Simulation summary

Within OFR2, trigonal Ta4Sb2AsP (No. 164) is found to have an electronic density of states near the Fermi level (within about 0.2 eV) of 0.529 states/eV per atom. half-Heusler MnPtSn was studied in r2SCAN+SOC, where its electronic density of states near the Fermi level (within about 0.2 eV) equals 0.524 states/eV per atom, its maximum atom-resolved spin moment equals 4.008 μB and its largest magnitude of the atomic orbital moment μL equals 0.012 μB. Measurements on MnPtSn (F-43m) find an ordered moment of 3.52 μB (cubic half-Heusler, for Mn, 2 K, powder neutron diffraction). Within HSEsol, hexagonal V2PtPdGa2 (No. 187) (remark: not the ground state; doubtful) is found to have an electronic density of states near the Fermi level (within about 0.2 eV) of 0.554 states/eV per atom. tetragonal CaLaFe4Pb4 (No. 123) was studied in DFT-r2SCAN, where its electronic density of states near the Fermi level (within about 0.2 eV) equals 0.670 states/eV per atom, its near-EF spin polarization equals -48.07 % and its maximum atom-resolved spin moment equals 3.134 μB. Within optB88-vdW, monoclinic NiAg5In4 (No. 12) is found to have an electronic density of states near the Fermi level (within about 0.2 eV) of 0.438 states/eV per atom. LaYNi4Ga2 (P-6m2) was studied in TPSS, where its electronic density of states near the Fermi level (within about 0.2 eV) equals 0.662 states/eV per atom. tetragonal Hf3VCo4 (No. 123) (-2% biaxial strain in the (001) plane) was studied in DFT-HSE06, where its electronic density of states near the Fermi level (within about 0.2 eV) equals 0.298 states/eV per atom, its near-EF spin polarization equals 47.88 % and its maximum atom-resolved spin moment equals 1.691 μB. Within DFT (LDA), MoNiAg2Al6 (Amm2) (at 9 GPa) is found to have an electronic density of states near the Fermi level (within about 0.2 eV) of 0.316 states/eV per atom. tetragonal Sr2AgAuBi2 (No. 115) (+2% uniaxial strain along [100], other dimensions held) was studied in DFT-HSE06, where its electronic density of states near the Fermi level (within about 0.2 eV) equals 0.023 states/eV per atom, its strain energy Es equals 2.426 meV per atom and its applied uniaxial stress (σ > 0 for tension) equals 1.224 GPa. Within SCAN+rVV10, cubic Pd3In (No. 221) (+2.4% biaxial strain in the (110) plane) is found to have an electronic density of states near the Fermi level (within about 0.2 eV) of 0.762 states/eV per atom, an avg. Fermi velocity vF of 3.753 10⁵ m/s, a strain energy Es of 12.31 meV per atom and a mean biaxial stress (tension positive) of 5.482 GPa. Within DFT-r2SCAN, Pd5Ag2Te (I4mm) (+1.2% uniaxial strain along [001]) is found to have an electronic density of states near the Fermi level (within about 0.2 eV) of 0.406 states/eV per atom, a strain energy Es of 0.522 meV per atom and an applied uniaxial stress (σ > 0 for tension) of 0.741 GPa. tetragonal TiIr2Ga (No. 139) (-3% uniaxial strain along [001]) was studied in rSCAN, where its electronic density of states near the Fermi level (within about 0.2 eV) equals 0.238 states/eV per atom and its avg. Fermi velocity vF equals 7.111 10⁵ m/s. Within rev-vdW-DF2, orthorhombic HfSTe (No. 39) (+2.25% shear strain between [001] and [010]) is found to have an electronic density of states near the Fermi level (within about 0.2 eV) of 0.253 states/eV per atom, a strain energy Es of 1.721 meV per atom and a shear stress of 0.867 GPa. rhombohedral Zr2Al3Ni (No. 166) was studied in DFT-PBEsol, where its electronic density of states near the Fermi level (within about 0.2 eV) equals 0.998 states/eV per atom. monoclinic CuAl6 (No. 12) (at 15 GPa) was studied in DFT-HSE06, where its electronic density of states near the Fermi level (within about 0.2 eV) equals 0.243 states/eV per atom. Within DFT-HSE06, tetragonal La2Ni3ZnSb4 (No. 115) (remark: doubtful: the average over energy may be far from the value at the Fermi level itself, and can even change the other way) is found to have an electronic density of states near the Fermi level (within about 0.2 eV) of 0.266 states/eV per atom. tetragonal MoCo4Al5 (No. 123) (-2.4% biaxial strain in the (001) plane) was studied in DFT-PBEsol, where its electronic density of states near the Fermi level (within about 0.2 eV) equals 0.509 states/eV per atom and its mean biaxial stress (tension positive) equals -3.472 GPa. Within DFT-PBEsol, monoclinic La2CoRu2Ni (No. 12) (on the lattice of La2IrRu2Ni) is found to have an electronic density of states near the Fermi level (within about 0.2 eV) of 0.916 states/eV per atom, a near-EF spin polarization of -17.14 % and a maximum atom-resolved spin moment of 0.824 μB. Within DFT-PBEsol, rhombohedral Al5N3PAs (No. 160) (at 15 GPa) is found to have an electronic density of states near the Fermi level (within about 0.2 eV) of 0.179 states/eV per atom. Ba4AlInSn2Sb2 (Pm) (on the lattice of Ba4AlInSn2As2) was studied in DFT-PBEsol, where its electronic density of states near the Fermi level (within about 0.2 eV) equals 0.235 states/eV per atom. orthorhombic NbPt (No. 51) (+3.6% shear strain between [010] and [001]) was studied in OFR2, where its electronic density of states near the Fermi level (within about 0.2 eV) equals 0.864 states/eV per atom, its avg. Fermi velocity vF equals 4.022 10⁵ m/s, its strain energy Es equals 4.819 meV per atom and its shear stress equals 2.684 GPa. Within LAK, Si2S3 (P-31m) is found to have an electronic density of states near the Fermi level (within about 0.2 eV) of 0.306 states/eV per atom. Within vdW-DF-C09, tetragonal V2Pb (No. 139) (on the lattice of V2Sn) is found to have an electronic density of states near the Fermi level (within about 0.2 eV) of 0.655 states/eV per atom and an avg. Fermi velocity vF of 3.064 10⁵ m/s. Within DFT-PBEsol, trigonal PdCo2PtIn2 (No. 156) (remark: doubtful: the cells may differ in a second way, such as a distortion that only some of them made, so their differences needn't come from the stated change) is found to have an electronic density of states near the Fermi level (within about 0.2 eV) of 0.884 states/eV per atom, a near-EF spin polarization of -53.87 % and a maximum atom-resolved spin moment of 1.260 μB. SrLaZn2Si2 (P-3m1) (+0.75% biaxial strain in the (0001) plane) was studied in sX-LDA, where its electronic density of states near the Fermi level (within about 0.2 eV) equals 0.395 states/eV per atom. Within DFT (LDA), hexagonal NbWIr6 (No. 187) is found to have an electronic density of states near the Fermi level (within about 0.2 eV) of 0.465 states/eV per atom. Within DFT-r2SCAN, cubic NbCo4Pt (No. 216) is found to have an electronic density of states near the Fermi level (within about 0.2 eV) of 1.053 states/eV per atom, a near-EF spin polarization of -66.84 % and a maximum atom-resolved spin moment of 1.893 μB. orthorhombic CoNi5 (No. 65) (on the lattice of CoPd5) was studied in DFT-PBEsol, where its electronic density of states near the Fermi level (within about 0.2 eV) equals 1.924 states/eV per atom, its near-EF spin polarization equals -79.32 %, its maximum atom-resolved spin moment equals 1.979 μB, its MAE (positive for easy axis) equals -0.011 meV per atom, its Ku equals -0.127 MJ/m³ and its orbital moment of the most magnetic element equals 0.135 μB. ZrAl2 (P6222) was studied in WC, where its electronic density of states near the Fermi level (within about 0.2 eV) equals 1.126 states/eV per atom. Within DFT-r2SCAN, tetragonal La2Ni4AuSi3 (No. 115) is found to have an electronic density of states near the Fermi level (within about 0.2 eV) of 0.646 states/eV per atom. Within DFT (LDA), cubic Fe7InN2 (No. 225) is found to have an electronic density of states near the Fermi level (within about 0.2 eV) of 1.110 states/eV per atom, a near-EF spin polarization of -17.04 % and a maximum atom-resolved spin moment of 2.930 μB. tetragonal Sc5Ag4Zn (No. 123) (-4.5% uniaxial strain along [110]) was studied in DFT-r2SCAN, where its electronic density of states near the Fermi level (within about 0.2 eV) equals 0.730 states/eV per atom and its applied uniaxial stress (σ > 0 for tension) equals -4.327 GPa.